Pd3In (Pm-3m), +2% strain along the [001] axis, no transverse cell relaxation | PBEsol | min. optical phonon freq. at Γ (imag. as negative): 115.6 cm^-1
CsInCl2 (R-3m) | PBEsol | min. optical phonon freq. at Γ (imag. as negative): 28.85 cm^-1 | mean electronic dielectric constant ε∞: 3.483 | directionally averaged long-wavelength refractive index: 1.866 | birefringence (ne − no): -0.073
NbRu5 (P-62m) | PBEsol | min. optical phonon freq. at Γ (imag. as negative): 162.1 cm^-1 | ab-plane electron-phonon resistivity at 300 K: 30.38 micro-ohm cm | c-axis electron-phonon resistivity at 300 K: 19.63 micro-ohm cm | λep: 0.619 | 300 K electron mean free path: 3.389 nm
AgPbSeF (P4/nmm), -1% biaxial strain in the (001) plane | N12 | min. optical phonon freq. at Γ (imag. as negative): 40.91 cm^-1 | mean electronic dielectric constant ε∞: 9.972 | directionally averaged long-wavelength refractive index: 3.158
K4SiGeP4 (I222) | LDA | min. optical phonon freq. at Γ (imag. as negative): 76.47 cm^-1
CuSbSe (Pnma) | PET-OMAD-S (machine-learned potential) | min. optical phonon freq. at Γ (imag. as negative): 25.51 cm^-1
LaAgMgCd4 (P4/mmm) | HSE06 | min. optical phonon freq. at Γ (imag. as negative): 25.67 cm^-1
columbium (Nb) (Fddd), -0.75% biaxial strain parallel to (010) | HSE06 | min. optical phonon freq. at Γ (imag. as negative): -37.71 cm^-1
Cs2MoOBr5 (I4mm), -1.5% biaxial strain parallel to (001) | HSE06 | min. optical phonon freq. at Γ (imag. as negative): 13.62 cm^-1
WMn2Ga (Fm-3m) | HSE06 | min. optical phonon freq. at Γ (imag. as negative): 148.6 cm^-1
BeMg3TeS3 (R3m) | HSE12 | min. optical phonon freq. at Γ (imag. as negative): 98.32 cm^-1
LaCu2GeSi (I4mm) | PET-OMat-S (machine-learned potential) | min. optical phonon freq. at Γ (imag. as negative): 68.09 cm^-1
Ti2NiAl3 (P3m1) | PBEsol | min. optical phonon freq. at Γ (imag. as negative): 58.13 cm^-1
Nb2VAu (P4/mmm) | PBEsol | min. optical phonon freq. at Γ (imag. as negative): 122.7 cm^-1
Y2VCu3 (R-3m) | PBEsol | min. optical phonon freq. at Γ (imag. as negative): 89.40 cm^-1
BaP (Immm) | PBEsol | min. optical phonon freq. at Γ (imag. as negative): 51.74 cm^-1 | κl,avg (300 K): 3.274 W/(m K) | directionally averaged lattice thermal conductivity at 300 K without isotope scattering: 3.281 W/(m K)
NiAu (P4/nmm), at 8 GPa | r²SCAN | min. optical phonon freq. at Γ (imag. as negative): 82.40 cm^-1
VNiC (P-62m) | PBEsol | min. optical phonon freq. at Γ (imag. as negative): 163.3 cm^-1
NaSeO4 (P-1) | MACE-MPA-0 (machine-learned potential) | min. optical phonon freq. at Γ (imag. as negative): 77.05 cm^-1
CaMg2Bi2 (P-3m1) | r²SCAN | min. optical phonon freq. at Γ (imag. as negative): 58.64 cm^-1 | κl,avg (300 K): 4.766 W/(m K) | 300 K lattice thermal conductivity (LTC) transverse to the c axis: 4.821 W/(m K) | c-axis component of the lattice thermal conductivity tensor at 300 K: 4.657 W/(m K) | directionally averaged lattice thermal conductivity at 300 K without isotope scattering: 4.795 W/(m K); vs experimental value: thermal conductivity = 2.9 W/(m K) (polycrystal, 302 K, less the electrons' part), thermal conductivity = 2.91 W/(m K) (polycrystal, 295 K, less the electrons' part, measured total less Wiedemann-Franz electronic part)
LiYTe2 (P-3m1) | PET-OMat-S (machine-learned potential) | min. optical phonon freq. at Γ (imag. as negative): 87.18 cm^-1 | κl,avg (300 K): 1.547 W/(m K) | 300 K lattice thermal conductivity (LTC) transverse to the c axis: 1.901 W/(m K) | c-axis component of the lattice thermal conductivity tensor at 300 K: 0.839 W/(m K) | directionally averaged lattice thermal conductivity at 300 K without isotope scattering: 1.556 W/(m K)
Nb4GaSi (I422), at the lattice parameters of Zr4GaSi | PBEsol | min. optical phonon freq. at Γ (imag. as negative): 89.27 cm^-1
LaTiPt2Zn (I-4m2), +2.25% biaxial strain parallel to (100) | SevenNet-l3i5 (machine-learned potential) | min. optical phonon freq. at Γ (imag. as negative): 47.32 cm^-1
ordered YP0.25Sb0.75 (Cmmm) | LDA | min. optical phonon freq. at Γ (imag. as negative): 75.07 cm^-1